formula; symmetry; case; functional; remark; result; lab value
zinc-blende CdS; F-43m; -; MACE-MPA-0 (machine-learned potential); -; average volume per atom 26.3 Å³/atom; volume 24.81 Å³/atom (diffraction)
fluorite-type SrCl2; Fm-3m; S substituting for Cl, 1 in 16; DFT-r2SCAN; -; energy of substitution 3.65 eV; -
rhombohedral MnS; R3̄m, No. 166; Cu atom occupying a Mn lattice site (Cu_Mn), 1 in 14; DFT-PBEsol; -; "calculated largest gap near E_F 0.217 eV; calculated energy gap between occupied and unoccupied states 0.000 eV"; -
ZrO2; P42/nmc; N substituting for O, 1 in 16; DFT (LDA); -; "total spin moment m_s of the cell 1 μB; highest spin magnetic moment among all atomic sites 0.481 μB"; -
Zn5S3Se2; Cm; neutral Se vacancy (site 2 of 2), 30-atom cell, from the pure elements; DFT-PBE; -; formation energy E_f 3.24 eV; -
L12 Al₃Hf; -; -; DFT-PBEsol; -; average volume per atom 16.7 Å³/atom; -
trigonal La₂ScTl₉; P3̄m1, No. 164; -; WC; -; D(E) averaged from about 0.4 eV below to about 0.4 eV above E_F 0.567 states/eV per atom; -
Sn2S3Te; Imm2; -; revPBE+D3(BJ); doubtful: it includes the strain energy of another functional's geometry; ΔE_f -0.45 eV per atom; -